DFT results

Task: estimate the DFT (PBEsol) result for cubic lead hafnate [Pm-3m, #221].
Answer: mean atomic volume 13.8 A^3/atom
Experiment gives PbHfO3 (Pbam) a volume of 13.97 Å³/atom (diffraction).

Q: What does revTPSS give for SnSSe [R3m, #160]?
A: The density of states within about 0.2 eV of the Fermi energy is 0.312 states/eV per atom and the average v_F is 5.604 10⁵ m/s.

Q: What does GFN1-xTB (tight binding) give for LiTi8O13 [R-3] (at 8 GPa)?
A: The mean atomic volume is 9.0 A^3/atom.

Task: estimate the DFT (PBEsol) result for BiP6 [C2/m, #12].
Answer: mean atomic volume 18.4 A^3/atom

Task: estimate the PET-MAD-S 1.6 (machine-learned potential) result for Al5AgMoW [P4/mmm, #123] (+1.2% biaxial strain in the (100) plane).
Answer: total energy per atom referenced to zero strain 2.734 meV atom⁻¹ and average of the two in-plane principal stresses (tension taken as positive) 2.361 GPa

Q: What does DFT (PBEsol) give for LiFeP [P4/nmm]?
A: The lowest optical-branch frequency at the BZ center (negative for an imaginary mode) is 248.6 cm^-1.

Task: estimate the AM05 result for Sr3Ba3Cs2 [R3m, #160].
Answer: mean atomic volume 57.4 A^3/atom

Q: What does DFT (PBE) give for GaAlNAs [P3m1] (-2% biaxial strain in the (0001) plane)?
A: The density of states within about 0.4 eV of the Fermi energy is 0.131 states/eV per atom, the total energy per atom referenced to zero strain is 7.571 meV atom⁻¹ and the average of the two in-plane principal stresses (tension taken as positive) is -3.657 GPa.

Q: What does MACE-MPA-0+D3(BJ) (machine-learned potential) give for beta-indium monoselenide (remark: without LO-TO splitting)?
A: The highest phonon wavenumber at q = 0 (without LO–TO splitting) is 222 cm^-1.
In experiments on InSe (P63/mmc), the highest zone-centre phonon is 226.7 cm⁻¹ (single crystal, Raman).

Task: estimate the r2SCAN meta-GGA result for lanthanum monotelluride (LaTe) [Fm-3m, #225] (on the lattice of LaSe).
Answer: density of states within about 0.2 eV of the Fermi energy 0.543 states/eV per atom, average v_F 7.979 10⁵ m/s, Voigt–Reuss–Hill shear modulus 30.34 GPa, Hill-averaged Young's modulus 84.09 GPa, C11 311.3 GPa and C12 28.55 GPa

Task: estimate the MACE-MPA-0 (machine-learned potential) result for ZrS2O6 [Pa-3, #205].
Answer: Voigt–Reuss–Hill shear modulus 17.07 GPa, Hill-averaged Young's modulus 46.98 GPa, C11 76.77 GPa, C12 56.25 GPa and C44 24.02 GPa

Task: estimate the r2SCAN meta-GGA result for Si8C7Ge [Pm] (-2.4% uniaxial strain along [001]).
Answer: theoretical band gap 0.00 eV

Task: estimate the revPBE+D3(BJ) result for chalcopyrite copper gallium diselenide [I-42d, #122] (+1% uniaxial strain along [110], other dimensions held).
Answer: total energy per atom referenced to zero strain 0.810 meV atom⁻¹ and uniaxial stress (tension positive) 1.156 GPa

Q: What does PET-OMat-S (machine-learned potential) give for LiFePO4 [Pnma] (-2% biaxial strain in the (001) plane) (remark: not the ground state)?
A: The mean atomic volume is 10.5 A^3/atom.
Experiment gives unstrained LiFePO4 (Pnma) a volume of 10.40 Å³/atom (293 K, diffraction).

Q: What does DFT (PBE) give for VZr2HfN4 [Pmm2, #25] (spins alternating (001) planes)?
A: The density of states within about 0.4 eV of the Fermi energy is 0.424 states/eV per atom, the maximum site-projected spin moment is 1.408 μB and the energy relative to the solution obtained from ferromagnetic initial spins is -14.87 meV per V atom.

Q: What does DFT (PBEsol) give for hexagonal niobium diboride (remark: without LO-TO splitting)?
A: The highest phonon wavenumber at q = 0 (without LO–TO splitting) is 808 cm^-1.

Q: What does DFT (PBEsol) give for Zn2CdPtSc2 [Amm2, #38]?
A: The mean atomic volume is 17.3 A^3/atom.

Q: What does rigid-ion Morse (force field) give for Ruddlesden-Popper barium orthostannate [I4/mmm, #139]?
A: The mean atomic volume is 16.4 A^3/atom.
In experiments on Ba2SnO4 (I4/mmm), the volume is 16.17 Å³/atom (diffraction).

Q: What does SevenNet-l3i5 (machine-learned potential) give for MoNbAl6 [C2/m] (at 8 GPa)?
A: The mean atomic volume is 14.7 A^3/atom.

Task: estimate the DFT-LDA result for NiPtNb [Imm2, #44].
Answer: mean atomic volume 13.9 A^3/atom

Task: estimate the DFT (PBEsol) result for GeSiO4 [I-4m2, #119].
Answer: effective mass of electrons 0.38 m_0

Task: estimate the r2SCAN+rVV10 result for a free-standing 2D crystal of cerium tritelluride (CeTe3) (-2% biaxial strain in its plane) (remark: doubtful).
Answer: magnetic moment per atom 0.20 μB per atom

Task: estimate the DFT (PBE) result for NbTiN2 [I4_1/amd, #141].
Answer: mean atomic volume 10.2 A^3/atom

Task: estimate the LAK result for La2MgO4 [I4/mmm, #139] (-0.8% biaxial strain in the (001) plane).
Answer: theoretical lowest direct band-gap energy E_dir 3.029 eV